Computed values

Crystal & Symmetry & Case & Method & Remark & Result & experiment \\
\hline
ordered KTa0.5Nb0.5S3 & Fm-3m, no. 225 & - & PBE & - & density 3.918 g cm⁻³; average nearest-neighbour interatomic distance 2.633 Å; lattice parameter a 9.736 Å; minimum pair distance r_min around Nb sites 2.438 Å & - \\
Sb2Te3 & R-3m, no. 166 & - & PBE+D3(BJ) & - & lowest zone-centre optic mode frequency (negative when imaginary) 52.11 1/cm & - \\
AuPtBa2As2 & P-6m2, no. 187 & biaxial ε∥ = +1.5%, (11-20) plane & r2SCAN & - & near-Fermi-level density of states (DOS, window half-width ≈ 0.2 eV) 0.276 states/eV per atom; E_strain 3.688 meV atom⁻¹; mean in-plane normal stress in the tension-positive convention 1.402 GPa & - \\
Bi3InSe3Te3 & R3m & - & PBE+D3(BJ) & doubtful: the gap is so narrow that the bands may be inverted & me* 0.14 m₀ & - \\
HgSn2SeTe2 & P-3m1, no. 164 & - & PBE & - & formation energy per atom -0.23 eV/atom & - \\
Cd3SSeTe & Cm, no. 8 & ordering with Cm symmetry, 57% of pairs unlike & PET-OMAD-S+D3(BJ) (machine-learned potential) & - & formation energy per atom -0.45 eV/atom & - \\
HfCuN2 & P3m1, no. 156 & - & PET-MAD-S 1.6 (machine-learned potential) & - & formation energy per atom -0.82 eV/atom & - \\
β-CuCl & - & - & AM05 & without LO-TO splitting & highest optical phonon frequency at Γ 263 1/cm & CuCl (F-43m): highest zone-centre phonon 173 cm⁻¹ (single crystal, 80 K, Raman) \\